Computed values

[DFT (PBE)] YNbPtZn (#6), +1% biaxial strain in the (001) plane: a-axis lattice constant = 3.447 angstrom, b = 4.502 angstrom, c-axis lattice parameter = 5.169 angstrom, ρ = 9.322 g/cm^3, average nearest-neighbour interatomic distance = 2.698 angstrom, shortest bond length from Nb to its first coordination sphere = 2.639 angstrom
[DFT (PBEsol)] SnGeSi (#156): a-axis lattice constant = 4.152 angstrom, c-axis lattice parameter = 10.23 angstrom, ρ = 4.769 g/cm^3, average nearest-neighbour interatomic distance = 2.507 angstrom
[DFT (PBEsol)] Ge2Bi2Te5 (Cm), +2% biaxial strain in the (010) plane: a-axis lattice constant = 13.82 angstrom, b = 6.085 angstrom, c-axis lattice parameter = 9.756 angstrom, ρ = 6.817 g/cm^3, average nearest-neighbour interatomic distance = 2.872 angstrom, shortest bond length from Te to its first coordination sphere = 2.738 angstrom; vs measured: unstrained Ge2Bi2Te5 (trigonal, P-3m1): density 7.244 g/cm³ (calculated from lattice parameters)
[PBE+D3(BJ)] ordered MoS1.5Se0.5 (#156): a-axis lattice constant = 3.179 angstrom, c-axis lattice parameter = 12.23 angstrom, ρ = 5.693 g/cm^3, average nearest-neighbour interatomic distance = 2.421 angstrom, shortest bond length from Mo to its first coordination sphere = 2.397 angstrom, maximum distance from Mo to its first-shell neighbors = 2.518 angstrom
[DFT (PBE)] BaSrTi2O6 (#38), -1.5% biaxial strain in the (001) plane: a-axis lattice constant = 3.897 angstrom, b = 7.796 angstrom, c-axis lattice parameter = 8.675 angstrom, ρ = 5.251 g/cm^3, average nearest-neighbour interatomic distance = 2.043 angstrom, shortest bond length from Ba to its first coordination sphere = 2.723 angstrom
[DFT (PBEsol)] HgGeO3 (R32): a-axis lattice constant = 5.502 angstrom, c-axis lattice parameter = 13.45 angstrom, ρ = 9.076 g/cm^3, average nearest-neighbour interatomic distance = 1.990 angstrom, shortest bond length from Hg to its first coordination sphere = 2.194 angstrom, maximum distance from Hg to its first-shell neighbors = 2.194 angstrom
[DFT (LDA)] ordered In0.125Al0.875 (#166): a-axis lattice constant = 2.895 angstrom, c-axis lattice parameter = 56.49 angstrom, ρ = 3.690 g/cm^3, average nearest-neighbour interatomic distance = 2.809 angstrom
[DFT (PBEsol)] TiMn3O6 (#146): a-axis lattice constant = 4.984 angstrom, c-axis lattice parameter = 14.00 angstrom, ρ = 5.106 g/cm^3, average nearest-neighbour interatomic distance = 1.917 angstrom
[PBE+D3(BJ)] NbReS2Se2 (#160): a-axis lattice constant = 3.314 angstrom, c-axis lattice parameter = 35.12 angstrom, ρ = 7.474 g/cm^3, average nearest-neighbour interatomic distance = 2.467 angstrom, shortest bond length from Se to its first coordination sphere = 2.532 angstrom, maximum distance from Se to its first-shell neighbors = 2.580 angstrom
[rev-vdW-DF2] SnWSeTe3 (#156), at 3 GPa: a-axis lattice constant = 3.547 angstrom, c-axis lattice parameter = 13.97 angstrom, ρ = 8.337 g/cm^3, average nearest-neighbour interatomic distance = 2.798 angstrom, shortest bond length from Sn to its first coordination sphere = 2.682 angstrom, maximum distance from Sn to its first-shell neighbors = 2.682 angstrom
[DFT (PBE)] Ba2SrTi3O9 (#25): a-axis lattice constant = 3.974 angstrom, b = 11.92 angstrom, c-axis lattice parameter = 4.147 angstrom, ρ = 5.491 g/cm^3, average nearest-neighbour interatomic distance = 2.082 angstrom
[DFT (PBEsol)] InGaBP3 (#156): a-axis lattice constant = 3.724 angstrom, c-axis lattice parameter = 9.377 angstrom, ρ = 4.251 g/cm^3, average nearest-neighbour interatomic distance = 2.198 angstrom
[DFT (PBEsol)] CoPt2NiSi4 (#6), -1% uniaxial strain along [001]: a-axis lattice constant = 5.330 angstrom, b = 3.410 angstrom, c-axis lattice parameter = 5.781 angstrom, ρ = 9.800 g/cm^3, average nearest-neighbour interatomic distance = 2.302 angstrom, shortest bond length from Co to its first coordination sphere = 2.262 angstrom
[DFT (PBEsol)] HfO2 (Pca21), +0.8% biaxial strain in the (010) plane: a-axis lattice constant = 5.246 angstrom, b = 4.969 angstrom, c-axis lattice parameter = 5.061 angstrom, ρ = 10.60 g/cm^3, average nearest-neighbour interatomic distance = 2.055 angstrom, shortest bond length from O to its first coordination sphere = 2.025 angstrom; vs measured: unstrained HfO2 (phase not stated): density 10.108 g/cm³ (X-ray diffraction)
[DFT (r2SCAN)] HfZr2Nb2N5 (#160), +0.8% biaxial strain in the (0001) plane: a-axis lattice constant = 3.212 angstrom, c-axis lattice parameter = 38.64 angstrom, ρ = 8.902 g/cm^3, average nearest-neighbour interatomic distance = 2.242 angstrom, strain component in the direction normal to (0001) = -0.806 %
[DFT (PBEsol)] C (#227), +1% biaxial strain in the (111) plane: a-axis lattice constant = 3.579 angstrom, ρ = 3.480 g/cm^3, average nearest-neighbour interatomic distance = 1.540 angstrom, shortest bond length from C to its first coordination sphere = 1.540 angstrom, maximum distance from C to its first-shell neighbors = 1.553 angstrom, strain component in the direction normal to (111) = -0.108 %; vs measured: unstrained C (diamond, Fd-3m): a = 3.567 Å (300 K), density 3.52 g/cm³ (300 K)
[DFT (PBE)] ordered IrGe0.5Si0.5 (#4), -1.5% biaxial strain in the (001) plane: a-axis lattice constant = 4.773 angstrom, b = 4.764 angstrom, c-axis lattice parameter = 4.946 angstrom, ρ = 14.33 g/cm^3, average nearest-neighbour interatomic distance = 2.495 angstrom, shortest bond length from Ge to its first coordination sphere = 2.515 angstrom
[DFT (PBE)] pyrite-type PtBi2 (Pa-3): a-axis lattice constant = 6.832 angstrom, ρ = 12.77 g/cm^3, average nearest-neighbour interatomic distance = 2.823 angstrom, minimum distance from Pt to any other atom = 2.823 angstrom; vs measured: a = 6.696 Å (cubic beta phase, single crystal, X-ray diffraction), density 13.526 g/cm³ (pyrite, 298 K)
[DFT (PBE)] Ga5AlP3As3 (Pm): a-axis lattice constant = 5.614 angstrom, b = 3.979 angstrom, c-axis lattice parameter = 11.94 angstrom, ρ = 4.318 g/cm^3, average nearest-neighbour interatomic distance = 2.408 angstrom, β angle of the conventional unit cell = 90.00 °
[DFT (PBE)] Sm2CoSn3 (#191): a-axis lattice constant = 9.146 angstrom, c-axis lattice parameter = 4.168 angstrom
[DFT (PBEsol)] Fe3CoNi2 (#156): a-axis lattice constant = 2.447 angstrom, c-axis lattice parameter = 12.20 angstrom, ρ = 9.025 g/cm^3, average nearest-neighbour interatomic distance = 2.440 angstrom
[DFT (PBEsol)] NaNbSe2 (#194), -2.4% biaxial strain in the (0001) plane: a-axis lattice constant = 3.432 angstrom, c-axis lattice parameter = 15.13 angstrom, ρ = 5.890 g/cm^3, average nearest-neighbour interatomic distance = 2.666 angstrom, shortest bond length from Nb to its first coordination sphere = 2.587 angstrom, maximum distance from Nb to its first-shell neighbors = 2.587 angstrom; vs measured: unstrained NaNbSe2 (P63/mmc): a = 3.476, c = 15.366 Å (diffraction)
[DFT (PBEsol)] Ga2AlN2As (#156): a-axis lattice constant = 3.349 angstrom, c-axis lattice parameter = 8.733 angstrom, ρ = 5.273 g/cm^3, average nearest-neighbour interatomic distance = 2.010 angstrom, shortest bond length from N to its first coordination sphere = 1.905 angstrom, maximum distance from N to its first-shell neighbors = 2.016 angstrom
[DFT (PBEsol)] In2TlScCl6 (#225), at 8 GPa: a-axis lattice constant = 10.07 angstrom, ρ = 4.492 g/cm^3, average nearest-neighbour interatomic distance = 2.628 angstrom, average distance from the Cl site to its 2 nearest neighbors = 2.519 angstrom